Li2Zn3 [P-3m1] was studied in GGA-PBEsol, where its K_0 equals 37 GPa. Within MACE-MPA-0 (machine-learned potential), Ag2Sb [Fm-3m, #225] is found to have a K_0 of 56 GPa. C2PbSi5 [Amm2, #38] was studied in GGA-PBEsol, where its K_0 equals 103 GPa. Hg3GeO4 [P1] was studied in r2SCAN+D3(BJ), where its K_0 equals 42 GPa. ordered K0.5Na0.5CdBi [P4mm, #99] was studied in GGA-PBEsol, where its K_0 equals 22 GPa. Within PET-OMAD-S (machine-learned potential), Au2CuIn [P4/mmm, #123] is found to have a K_0 of 124 GPa. Within GGA-PBEsol, Ca5S4Se [I4/mmm] is found to have a K_0 of 59 GPa. Within LDA, AsLiSn [R-3m, #166] is found to have a K_0 of 47 GPa. Within rVV10, GeSn3S7Se [P3m1] is found to have a K_0 of 37 GPa. HfPtS6Zr [P3m1, #156] was studied in rVV10, where its K_0 equals 44 GPa. Within GGA-PBEsol, Mo3Nb4Ta2W3 [Cm, #8] is found to have a K_0 of 246 GPa. Within GGA-PBEsol, AgAlTi6 [P-6m2, #187] is found to have a K_0 of 123 GPa. Within GGA-PBEsol, GeSi9Sn2 [P3m1, #156] is found to have a K_0 of 78 GPa. CdAt2 [I-42d] was studied in GGA-PBEsol, where its K_0 equals 9 GPa. Within PET-OMat-S (machine-learned potential), AuSnAs [R3m] is found to have a K_0 of 39 GPa. SSe7WZr3 [Pm, #6] was studied in GFN1-xTB (tight binding) (remark: doubtful: it relaxed to a cell whose proportions differ from the given one's by over 8%), where its K_0 equals 48 GPa. AsGePZn [R3m, #160] was studied in PET-OMat-S (machine-learned potential), where its K_0 equals 59 GPa. Within r²SCAN, cubic S2Ti [Fd-3m, #227] is found to have a K_0 of 54 GPa. Experimentally, S2Ti (P-3m1) has a bulk modulus of 45.9 GPa (by x-ray diffraction under pressure). CuMgNiZn [F-43m, #216] was studied in PET-OMat-S (machine-learned potential), where its K_0 equals 102 GPa. C6MoTi3Zr2 [P4/mmm, #123] was studied in PET-MAD-S 1.6 (machine-learned potential), where its K_0 equals 235 GPa. MoN2Ta3 [P3m1, #156] was studied in GGA-PBEsol, where its K_0 equals 286 GPa. KNaZn2P2 [P-3m1] was studied in PET-OMat-S (machine-learned potential), where its K_0 equals 38 GPa. Within HSE, Au3Ca6Pd2Sb [Immm, #71] is found to have a K_0 of 48 GPa. NaS2Sb [Pm, #6] was studied in GGA-PBEsol, where its K_0 equals 29 GPa.